Calculated properties

Crystal; Space group; System; experimental value; Theory; Remark; Result
sodium bromide; Pm-3m; -; -; r2SCAN; -; m_e* 0.31 mₑ
Mo2Se3Te; P3m1; -2.4% biaxial strain in the (0001) plane; Mo2Se3Te (alloy, P63/mmc): optical gap 1.42 eV (1 layer, photoluminescence peak); HSE06@PBE; -; calculated lowest direct band-gap energy E_dir 1.613 eV
NbV2TiO8; Pm; -3% uniaxial strain along [001]; -; PBEsol; -; mean atomic volume 16.3 Å3/atom
HfMoN2; P-6m2; -; -; r2SCAN; without LO-TO splitting; ω_max(Γ) 613 cm-1